## In2Se3 [No. 160]
DFT-r2SCAN results
cell volume per atom: 28.5 A^3/atom
experiment: volume 27.25 Å³/atom (diffraction)

## TiNb4Se8 [No. 194]
r2SCAN+rVV10 results
total magnetic moment per atom: 0.02 μ_B/atom

## Pt2Hf7N6 [No. 164]
DFT-r2SCAN results
cell volume per atom: 12.9 A^3/atom

## Ga3AlAs4 [I-42m]
DFT-r2SCAN results
total magnetic moment per atom: 0.00 μ_B/atom

## (100)-oriented Nd6ThSe8 surface [No. 225], slab: large
DFT-r2SCAN results
H adsorption energy (r2SCAN): -0.37 eV

## (010)-oriented CaLa2ZrO6 surface [No. 14], against: GaAs
band alignment (HSE06, as a correction to r2SCAN) results
remark: about 0.3 eV more on a face of like energy
ΔEc relative to GaAs (HSE06): 3.44 eV

## SrTh3Al8 [No. 191]
DFT-r2SCAN results
cell volume per atom: 24.2 A^3/atom

## BeIn2SiS4 [P2/c]
DFT-r2SCAN results
E_form: -0.67 eV/atom